Simulation summary

AlB2-type ScB$_2$ by r2SCAN+D4 => volume per atom 10 Å3/atom; vs measured: volume 10.08 Å³/atom (diffraction)
PbBi2S4 [Pnma] by MS2 => elastic modulus C$_{33}$ 72.0 GPa, elastic modulus C$_{44}$ 37.9 GPa, elastic modulus C$_{66}$ 22.9 GPa
CePO$_4$ [P2$_1$/c] by optB88-vdW => cell length a 6.502 Å, lattice parameter b 7.053 Å, unit-cell parameter c 8.244 Å, angle between the a and c axes 126.40 deg; vs measured: b = 7.025 Å (powder X-ray diffraction, on the paper's own axes)
Cu$_6$Sn$_5$ [C2/c] by r2SCAN0 => volume per atom 18 Å3/atom; vs measured: volume 17.78 Å³/atom (diffraction)
rhombohedral AgTaO$_3$ [R3c], using the r²SCAN-relaxed structure by evGW0 => computed VBM–CBM gap 4.0 eV
BSb [F-43m] by BLYP => volume per atom 19 Å3/atom
CsCeCdSe$_3$ [Cmcm] by r2SCANh => formation energy per atom -1.7 eV atom⁻¹
geikielite (MgTiO$_3$) [R-3] by revPBE+D3, under hydrostatic pressure => compression modulus 168 GPa; vs measured: bulk modulus 161 GPa (single crystal, high-pressure single-crystal X-ray diffraction)
CuCrO$_2$ [R-3m] by revPBE+D3, Reuss's bound, as under hydrostatic pressure => compression modulus 131 GPa; vs measured: bulk modulus 156 GPa (delafossite, rhombohedral, powder, high-pressure XRD)
Gd(NO3)(OH)2 [P21] by HSE06+D3 => computed VBM–CBM gap 5.7 eV
LiYF$_4$ [I4$_1$/a] by B3LYP => computed E$_g$ (direct) 10.44 eV; vs measured: band gap 10.3 eV (scheelite, single crystal)
EuF2 [Fm-3m] by PBE0 => ω$_{TO}$(Γ) 179 cm-1; vs measured: zone-centre TO phonon 194 cm⁻¹ (fluorite, 298 K)